Calculated properties

crystal  space group  system  functional  remark  result  experiment
LiCH3O3  Pna21  (001) plane strained biaxially by -0.5%  PBEsol+D3  doubtful  directionally averaged hole effective mass (harmonic mean) 5.115 m_0  -
ordered Ge1.5Si1.5N4  R3  (10-10) plane strained biaxially by -1%  DFT-PBEsol  -  conduction-band effective mass 0.38 m_0  -
Ru2CoNiSi8  R3m  at 4 GPa  DFT-PBE  -  change in cell volume -2.311 %  -
NiCoRu2  Pmmm  -  DFT (r2SCAN)  -  magnetic moment per atom 0.59 Bohr magnetons per atom  -
wurtzite magnesium telluride  -  uniaxially strained by +1.6% along [0001]  HSE06@PBE  -  computed direct gap Eg,dir 3.054 eV  unstrained MgTe (β, wurtzite, P63mc): band gap = 3.49 eV (direct)
MoTiBa2O6  Fm-3m  -  DFT-PBE  -  density of electronic states g(E) within roughly 0.2 eV on either side of the Fermi level 0.355 states/eV per atom  -
MoTi3Si4  Pmmm  (010) plane strained biaxially by -2.25%  DFT-PBE  -  computed electronic band gap 0.00 eV  -
Al3Cu2Pt  P4/mmm  +1.12% [001]/[100] shear strain  DFT-PBE  -  density of electronic states g(E) within roughly 0.2 eV on either side of the Fermi level 0.260 states/eV per atom  -
halite (common salt)  -  uniaxially strained by -3% along [111]  PBE+D3  -  lowest Γ-point phonon frequency excluding acoustic modes (imaginary reported as negative) 152.1 1/cm; average electronic part of the relative permittivity 2.513; directionally averaged long-wavelength refractive index 1.585; extraordinary minus ordinary refractive index -0.003  unstrained NaCl (Fm-3m): electronic permittivity = 2.25 (table mostly at 300 K), refractive index = 1.55 (at 690 nm)
CuO (copper monoxide)  -  2D sheet  SevenNet-l3i5 (machine-learned potential)  -  frequency of the highest optical mode at Γ in the computed cell 602.0 1/cm  -
VN (vanadium(III) nitride)  P63/mmc  -  DFT-PBEsol  without LO-TO splitting  top zone-centre optical mode 720 1/cm  -
AlAsO4 (aluminum orthoarsenate)  I-4  -  DFT-PBE  -  volume per atom 17.0 Å3/atom  AlAsO4 (P3121): volume = 13.68 Å³/atom (diffraction)
WNbS4  P-6m2  +1% biaxial (0001) strain at constant perpendicular cell length  GFN1-xTB (tight binding)  -  density of electronic states g(E) within roughly 0.2 eV on either side of the Fermi level 0.761 states/eV per atom; strain energy Es 2.200 meV atom⁻¹; average in-plane stress (tensile positive) 1.866 GPa  -
AlB3N3P  Pmm2  -  PBEsol+D3  -  conduction-band effective mass 0.45 m_0  -
Ti3SrBa2O9  Pmm2  -  SCAN  doubtful: it includes the strain energy of another functional's geometry  ΔHf -3.50 eV atom⁻¹  -
Lu2NiB2  P4/mbm  -  DFT-PBE  -  magnetic moment per atom 0.00 Bohr magnetons per atom  -
Mn2SrO3  Cmmm  -  DFT-PBEsol  -  magnetic moment per atom 1.22 Bohr magnetons per atom  -
HfSSe  P3m1  uniaxially strained by -4.5% along [0001]  rev-vdW-DF2  -  strain energy Es 7.936 meV atom⁻¹; uniaxial stress σ (positive in tension) -2.679 GPa  -
Cu5NiSn2  Amm2  -  SCAN  doubtful: it includes the strain energy of another functional's geometry  ΔHf -0.01 eV atom⁻¹  -
Al5HfCaSb5  Cm  -  DFT-PBEsol  -  ΔHf -0.17 eV atom⁻¹  -
SnSi2CGe2  P3m1  (0001) plane strained biaxially by -2%  DFT (r2SCAN)  -  strain energy Es 11.59 meV atom⁻¹; average in-plane stress (tensile positive) -4.946 GPa  -
InCe3O  Pm-3m  -  DFT-PBEsol  -  density of electronic states g(E) within roughly 0.2 eV on either side of the Fermi level 2.485 states/eV per atom; spin polarization near the Fermi level 25.58 %; Voigt–Reuss–Hill shear modulus 51.39 GPa; E_Hill 127.7 GPa; elastic modulus C11 168.4 GPa; elastic modulus C12 39.93 GPa  -
perovskite-type Rh3YB  Pm-3m  (110) plane strained biaxially by +4.5%  DFT-PBE  -  volume per atom 15.8 Å3/atom  unstrained Rh3YB (Pm-3m): volume = 14.44 Å³/atom (diffraction)
trirutile-type magnesium ditantalate  -  P = 4 GPa  DFT-PBEsol  -  change in cell volume -2.006 %  -
TiOHCl  Pmm2  (001) plane strained biaxially by +1.6%  DFT-PBEsol  -  density of electronic states g(E) within roughly 0.2 eV on either side of the Fermi level 0.407 states/eV per atom; avg. Fermi velocity vF 2.270 10⁵ m/s; spin polarization near the Fermi level -3.53 %; maximum atom-resolved spin moment 0.944 μ_B; strain energy Es 2.584 meV atom⁻¹; average in-plane stress (tensile positive) 2.366 GPa  -
Hg3CdSe2Te2  Pm  (001) plane strained biaxially by -3.6%  DFT-PBEsol  -  strain energy Es 20.38 meV atom⁻¹; average in-plane stress (tensile positive) -2.835 GPa  -
TiZrCa2O6  P4mm  -  DFT-PBEsol  -  ΔHf -3.22 eV atom⁻¹  -
NaLiSc2Se4  P4/mmm  -  PET-OMAD-S (machine-learned potential)  -  lowest Γ-point phonon frequency excluding acoustic modes (imaginary reported as negative) 52.87 1/cm  -
CsNaCrF6  Imma  -  DFT (r2SCAN)  -  magnetic moment per atom 0.00 Bohr magnetons per atom  -
ordered Hf0.25Ti0.75Si2  C222  (001) plane strained biaxially by +2%  SevenNet-l3i5 (machine-learned potential)  -  volume per atom 15.0 Å3/atom  -
AlGa5P6  Cm  uniaxially strained by -3% along [010]  DFT (r2SCAN)  -  computed direct gap Eg,dir 2.009 eV  -
Fe3Co3Pt2  Pmmm  +0.75% uniaxial strain along [100]  DFT-PBEsol  -  volume per atom 12.1 Å3/atom  -